{"formula": "Ba2ZrNbO6", "sg": "Fm-3m, cubic", "xc": "DFT (PBEsol)", "volume per atom [A^3/atom]": 14.1}
{"formula": "ordered Ga0.5Al0.5N", "sg": "R3m, rhombohedral", "case": "at p = 4 GPa", "xc": "r2SCAN meta-GGA", "volume per atom [A^3/atom]": 10.7}
{"formula": "Gd3GaO", "sg": "Pm-3m, cubic", "case": "ε_[001] = -1.2%, uniaxial", "xc": "DFT (PBEsol)", "remark": "not the ground state", "volume per atom [A^3/atom]": 20.6}
{"formula": "Y2C electride", "sg": "R-3m", "xc": "SOGGA", "volume per atom [A^3/atom]": 22.2, "experiment": "volume 22.71 Å³/atom (diffraction)"}
{"formula": "GeSi2", "sg": "P-3m1, trigonal", "case": "at p = 1.5 GPa", "xc": "DFT (PBEsol)", "volume per atom [A^3/atom]": 20.5}
{"formula": "GePb2Te3", "sg": "P-3m1", "case": "at 2 GPa", "xc": "DFT (PBEsol)", "volume per atom [A^3/atom]": 29.6}
{"formula": "TaIrCu4", "sg": "F-43m, cubic", "xc": "PET-OMat-S (machine-learned potential)", "volume per atom [A^3/atom]": 12.9}
{"formula": "La3P2S", "sg": "C2/m, monoclinic", "xc": "DFT (PBEsol)", "volume per atom [A^3/atom]": 26.0}